Compound, Space group, experimental value, Functional, Remark, Result
Ag₂AlBaF₈, P1̄, -, HSE06, -, calculated direct band gap 0.94 eV
AuBaPtZn₂, I4mm, -, r2SCAN, "metallic, and in good metals electrons carry most of the heat", Wiedemann–Franz estimate of κe at T = 300 K 34 W/mK; K/G 4.14; compressional wave velocity 3.09 km/s; transverse sound velocity 1.32 km/s; mean sound speed 1.49 km/s; Debye characteristic temperature 159 K; minimum phonon thermal conductivity 0.41 W/mK
Ba₂Ga₄InZn₃, P4̄m2, -, r2SCAN, -, barium 5d density of states at the Fermi energy per eV per barium atom 0.48; zinc 3d density of states at the Fermi energy per eV per zinc atom 0.013; indium 5s density of states at the Fermi energy per eV per indium atom 0.032; indium 5p density of states at the Fermi energy per eV per indium atom 0.20; gallium 4s density of states at the Fermi energy per eV per gallium atom 0.037; gallium 4p density of states at the Fermi energy per eV per gallium atom 0.47
AlBa₂O₆Ru, Fm3̄m, -, r2SCAN, -, second-order elastic constant C11 269 GPa; second-order elastic constant C12 127 GPa; second-order elastic constant C44 134 GPa
Te, R3̄, "Te (P3121): refractive index 4.8 (single crystal, at 10600 nm, light polarisation listed as parallel, [100] acoustic wave), size of the birefringence 1.45 (single crystal); Te (phase not stated): electronic permittivity 23 (single crystal, in the basal plane, square of the index at 7-20 um, infrared interference)", r2SCAN+rVV10 shifted to the HSE06 gap, -, long-wavelength limit of the optical refractive index n∞ 5.35; electronic part of the relative permittivity (εel) 28.6; RI at 589 nm 4.85; zero-frequency electronic birefringence Δn(0) 1.536; 589 nm birefringence 1.009; threshold energy for direct absorption of 1 per micrometer 1.03 eV
langasite-type Ba₃Ga₃NbO₁₄Si₂, -, -, r2SCAN, -, second-order elastic constant C11 150 GPa; second-order elastic constant C12 64.3 GPa; second-order elastic constant C13 74.3 GPa; second-order elastic constant C33 170 GPa; second-order elastic constant C44 57.2 GPa; second-order elastic constant C14 -4.5 GPa
BaIn11Ga, C2/m, -, r2SCAN, -, lightness in the CIE L*a*b* color space 93; a* coordinate in CIELAB color space 0.00; CIE b* 0.00; colour coordinate C* (CIELAB) 0.00
HfNiPtIn, F-43m, -, r2SCAN, -, lightness in the CIE L*a*b* color space 71; a* coordinate in CIELAB color space 6; CIE b* 1; colour coordinate C* (CIELAB) 6
CNNa phase III, -, -, r2SCAN, -, average Bader volume of Na 9.1 Å^3; average Bader volume of C 16.4 Å^3; average Bader volume of N 21.7 Å^3
Au₂PdSr₈, C2/m, -, r2SCAN, -, 4d orbital population per Pd atom (occupied states) 9.8; occupied Pd 4d band center relative to the Fermi level -3.11 eV; 5d orbital population per Au atom (occupied states) 9.9; occupied Au 5d band center relative to the Fermi level -4.80 eV
F₁₀Gd₃Rb, P6₃mc, -, r2SCAN, -, 4p orbital population per Rb atom (occupied states) 6.0; mean energy of the filled rubidium 4p states measured from the valence band edge -6.73 eV; 5d orbital population per Gd atom (occupied states) 0.9; mean energy of the filled gadolinium 5d states measured from the valence band edge -2.33 eV; 4f orbital population per Gd atom (occupied states) 7.0; mean energy of the filled gadolinium 4f states measured from the valence band edge -0.61 eV
GeLaPt₃, Cmcm, -, r2SCAN, -, second-order elastic constant C44 43.2 GPa; second-order elastic constant C55 31.8 GPa; second-order elastic constant C66 28.1 GPa
SeOCl2, P21/c, -, r2SCAN+rVV10, -, density of states effective mass for electrons 1.8 m_0; effective density of states in the conduction band at 300 K 6.2e+19 cm^-3; energy difference between the first and second conduction bands 0.00 eV; hole effective mass 5.7 m_0; hole DOS mass mdh 12 m_0; Nv at 300 K 1.1e+21 cm^-3
SnBiSb2, R-3m, -, r2SCAN+rVV10, -, 5s orbital population per Sn atom (occupied states) 1.6; occupied Sn 5s band center relative to the Fermi level -6.99 eV; 5p orbital population per Sn atom (occupied states) 2.3; occupied Sn 5p band center relative to the Fermi level -3.56 eV; 6s orbital population per Bi atom (occupied states) 1.9; occupied Bi 6s band center relative to the Fermi level -10.94 eV
Cl₂CsHgNO₃, P6₃/mmc, band gap 3.1 eV, GW (G₀W₀@r2SCAN), -, calculated direct band gap 6.07 eV; renormalisation factor Z at the valence-band maximum 0.76; CBM quasiparticle weight Z 0.84; calculated band gap including spin-orbit coupling 6.07 eV; calculated smallest direct gap including spin–orbit coupling (SOC) 6.07 eV
SrTe₃, P4̄2₁m, -, r2SCAN+rVV10, -, modulus of rigidity 20.3 GPa; Young's modulus 50.5 GPa; transverse contraction ratio 0.25; ρ_calc 5.96 g/cm3; bulk modulus under hydrostatic loading 33.1 GPa; universal anisotropy factor AU 0.78
scheelite-type O₄ScV, I4₁/a, -, r2SCAN, -, average Bader charge of Sc 2.18 e; average Bader charge of V 2.32 e; average Bader charge of O -1.12 e
LaMg₁₀Sr, Pmmm, -, r2SCAN, -, average Bader charge of Sr 1.27 e; average Bader charge of La 1.11 e
BaS₅Y₂Zn, I4/mcm, -, r2SCAN, -, electron effective mass 0.53 m_0
Ag₆YZn₆, Immm, -, r2SCAN, -, real part of the relative permittivity at 633 nm -17; ε2 at 633 nm 14
PtY₂, C2/m, -, r2SCAN, -, free-carrier plasma frequency 2.50 eV; RMS Fermi velocity 3.12 ×10⁵ m/s; λ × ρ0 26.3 ×10⁻¹⁶ Ω m²; minimum plasma frequency 1.61 eV; ħω_p (max) 3.16 eV; product of bulk resistivity and mean free path (ρ0λ) along the optimal axis 16.4 ×10⁻¹⁶ Ω m²
In₄MgSn₄, I4/mmm, -, r2SCAN, -, reflectivity (450 nm) 87 %; reflectivity (550 nm) 85 %; reflectivity (633 nm) 85 %; reflectivity (650 nm) 85 %
Al₉Ir₂La, I4₁/amd, -, r2SCAN, -, lightness in the CIE L*a*b* color space 80; a* coordinate in CIELAB color space 1; CIE b* 1; colour coordinate C* (CIELAB) 1
Pd₆SbSnTe, I4mm, -, r2SCAN, -, formation energy -0.43 eV per atom